In2Zn2PdEu (Cmcm, no. 63) | PBE+U | heat of formation: -0.39 eV atom⁻¹
Zr2TeS2Se, sheet | DFT-PBEsol (remark: doubtful) | workfunction: 5.19 eV
Ni2BaP2O8 (R-3, no. 148) | DFT-PBEsol | average volume per atom: 11.7 Å³/atom [experiment: volume 11.91 Å³/atom (diffraction)]
Mn9Zn7Sb8 (Fm-3m) | DFT-PBE | total magnetic moment per atom: 0.73 μB per atom
PbCsI2Br (P4/mmm, no. 123), 4 GPa | HSE06@PBE | calculated energy gap: 0.84 eV
tetragonal perovskite TiBaO3, 8 GPa | rigid-ion Morse (force field) (remark: doubtful) | average volume per atom: 12.3 Å³/atom [experiment: TiBaO3 (P4mm) at ambient pressure: volume 12.86 Å³/atom (diffraction)]
In9Mn2Nd (Cmmm, no. 65) | DFT-PBE | heat of formation: 0.03 eV atom⁻¹
θ-TaN (P-6m2) | DFT (LDA) | density of electronic states g(E) within roughly 0.2 eV on either side of the Fermi level: 0.037 states/eV per atom
GeSi3 (P-4m2), -1% biaxial strain in the (100) plane | DFT-PBEsol | average volume per atom: 20.3 Å³/atom
WNbS3Te (P3m1, no. 156) | PBE+D3(BJ) | heat of formation: -0.82 eV atom⁻¹
SnZr2Pb3O9 (Amm2, no. 38) | SevenNet-l3i5 (machine-learned potential) | average volume per atom: 14.9 Å³/atom
SiGa (I-4m2) | DFT (LDA) | average volume per atom: 16.1 Å³/atom
Nb2TaSbO10 (P4mm, no. 99) | DFT-PBE (remark: doubtful: it includes the strain energy of another functional's geometry) | heat of formation: -2.19 eV atom⁻¹
MoW2 (Cmme, no. 67), (001) biaxial strain, ε_∥ = +3.6%, ε_⊥ = 0 | DFT-PBEsol | density of electronic states g(E) within roughly 0.2 eV on either side of the Fermi level: 0.523 states/eV per atom
Ba2H3NO6 (P-62m, no. 189), -1% [0001] uniaxial strain | DFT-r2SCAN | average electron effective mass: 3.50 mₑ
Ni2Co3Ru (Pmmm, no. 47) | DFT (LDA) | total magnetic moment per atom: 0.90 μB per atom